First-principles data

GGA-PBEsol run on Al3PAs2 in P63mc finished: cell volume per atom = 22.1 Å3/atom
PBE+U run on Ir4Co3BaO12 in Im-3 finished: cell volume per atom = 11.2 Å3/atom
r²SCAN run on Ga2In3P2As3 in R3m, ε_biax = +1% in the (0001) plane finished: cell volume per atom = 25.5 Å3/atom
r2SCAN+D4 run on Ga2PSb in P-4m2 finished: cell volume per atom = 24.0 Å3/atom
PBE+D3(BJ) run on Ga2TeSe in P6_3mc, ε_biax = +1.5% in the (0001) plane finished: cell volume per atom = 27.8 Å3/atom
PET-OMat-S (machine-learned potential) run on NiPt2IrSi4 in Pm finished: cell volume per atom = 14.4 Å3/atom
GGA-PBE run on Ga2NP in P3m1 finished: cell volume per atom = 16.1 Å3/atom
PET-MAD-S 1.6 (machine-learned potential) run on aluminum oxide in R-3m finished: cell volume per atom = 24.0 Å3/atom [experiment: Al2O3 (R-3c): volume = 8.50 Å³/atom (diffraction)]